DFT results

Formula, Space group, Case, Functional, Remark, Result, measured
rhombohedral gallium indium oxide GaInO3, R-3, "(0001)-oriented surface, film thickness 18.8 Å", PBE0@PBE, -, electron affinity 3.85 eV, -
TiVSi4, P21/m, -, DFT (LDA), doubtful: it includes the strain energy of another functional's geometry, enthalpy of formation -0.51 eV per atom, -
trigonal tin germanide SnGe2, P3m1, "(11-20)-oriented surface, H-passivated thin film, t = 8.5 Å", DFT (PBEsol), -, IP 4.45 eV, -
Sr2HfTiO6, I4/m, "(100) surface, 8.5 Å film", PBE+U, doubtful: it includes the strain energy of another functional's geometry, surface energy 1.22 J/m^2, -
trigonal tin platinum telluride Sn3PtTe8, P-3m1, "(10-10)-oriented surface, film thickness 3.7 Å", DFT (PBE), -, mean NN distance 2.851 Å; separation of the film's two opposite outermost atomic planes 2.751 Å; shortest interatomic distance 2.668 Å, -
Pd2SeTe, P-6m2, -, DFT (PBE), -, V/N 20.6 Å³ per atom, -
rhombohedral PbSnSSe, R3m, "(11-20)-oriented surface, film thickness 8.5 Å", DFT (LDA), -, theoretical smallest direct gap 1.086 eV, -
orthorhombic Al3InP2AsSb, Pmm2, -, DFT (PBE), -, longitudinal wave velocity of the polycrystalline aggregate 5.420 km s⁻¹; isotropic aggregate V_S 3.071 km s⁻¹; Debye temperature from elastic constants 347.6 K, -
monoclinic lanthanum yttrium lutetium oxide LaY2LuO6, Cm, -, DFT (PBE), -, enthalpy of mixing ΔH_mix from the Cm end members La3LuO6 and Y3LuO6 11.26 meV/atom, -
monoclinic ordered Zr0.5Ti0.5Si2, C2/m, -, DFT (LDA), -, theoretical bandgap 0.00 eV, -
MoSeTe, P63mc, "sheet, 3 layers", PBE+D3(BJ), -, energy of cleavage 0.68 J/m^2, -
Al2Cu, Cmcm, "neutral Al vacancy (next to 8 Al and 4 Cu), 36-atom cell", DFT (PBEsol), -, mean outward relaxation of the nearest neighbours around the defect -0.059 Å; displacement d_max of the most displaced host atom 0.204 Å, -
L10 PdPt, P4/mmm, -, r2SCAN+D3(BJ)-ATM, -, V/N 15.0 Å³ per atom, -
TiO2(B), -, "neutral Ti vacancy (6-fold site), 36-atom supercell", DFT (PBE), -, largest atomic spin magnetic moment 0.646 μ_B, -
hexagonal iron selenide FeSe, P6_3/mmc, -, DFT (PBEsol), -, DOS within ~0.4 eV of E_F 1.050 states/eV per atom; DOS spin polarization near E_F -31.49 %; largest atomic spin magnetic moment 1.782 μ_B, -
monoclinic Tl3AsSe2S, Cm, "(010)-oriented surface, film thickness 9.6 Å", DFT (r2SCAN), -, IP 4.84 eV, -
orthorhombic barium zirconium titanium oxide Ba3ZrTi2O9, Amm2, "neutral Ba vacancy (site 1 of 2), vs. pure elements, 30 atoms/cell", PET-OMat-S (machine-learned potential), -, ΔE_f 8.34 eV, -
orthorhombic ordered Ga0.2Al0.8P, Imm2, "(100)-oriented surface, film thickness 3.9 Å", DFT (PBEsol), -, surface energy 0.79 J/m^2, -
SrBiS2F, -, "neutral F vacancy in a sheet, 20-atom cell", DFT (r2SCAN), -, theoretical largest eigenvalue gap in the neighborhood of the Fermi level 1.366 eV; theoretical gap between the highest occupied and lowest unoccupied levels 0.000 eV, -
cubic cerium boride CeB6, Pm-3m, -, WC, -, largest atomic spin magnetic moment 1.312 μ_B, "ordered moment = 0.7 μB (CaB6 type, for Ce, 1.3 K)"
face-centered cubic Co, -, "(110)-oriented surface, film thickness 20.0 Å", DFT (PBE), -, workfunction 4.43 eV, "Co (fcc, Fm-3m): work function = 5 eV"
HfTiSe2Te2, P3m1, "neutral Ti-on-Te antisite (next to 3 Ti), 24-atom cell", PBE+D3(BJ), -, DOS within ~0.4 eV of E_F 0.650 states/eV per atom, -
tetragonal ordered Sr0.375Ca0.625, I4/mmm, -, DFT (PBE), -, "DOS within ~0.4 eV of E_F 1.232 states/eV per atom; Hill-averaged shear modulus G_H 7.15 GPa; Young's modulus E in the Hill approximation 18.46 GPa; mixing enthalpy (reference states: Sr and Ca, both in space group Fm-3m) 19.14 meV/atom; polycrystalline Poisson's ratio ν (Hill average) 0.291; longitudinal wave velocity of the polycrystalline aggregate 3.433 km s⁻¹", -
AlCu, R-3m, -, PET-MAD-S 1.6 (machine-learned potential), -, V/N 13.4 Å³ per atom, AlCu (C2/m): volume = 14.03 Å³/atom (diffraction)